DFT results

When Zr2HfN (space group P63/mmc, no. 194) is calculated with MS-PBEl, the atomic volume is 17.8 Å^3/atom.
We ran r2SCAN meta-GGA on NiPtF6 (space group R-3) (+0.75% biaxial strain in the (10-10) plane) and found that its atomic volume is 12.0 Å^3/atom. When unstrained NiPtF6 (R-3) is measured, the volume is 12.00 Å³/atom (diffraction).
We ran DFT (PBEsol) on WPdPt (space group Cmcm, no. 63) (+3.6% biaxial strain parallel to (100)) and found that its atomic volume is 15.5 Å^3/atom.
We ran DFT (PBEsol) on NbVNi4 (space group Cmmm) (remark: doubtful: it relaxed to a cell whose proportions differ from the given one's by over 8%) and found that its atomic volume is 12.0 Å^3/atom.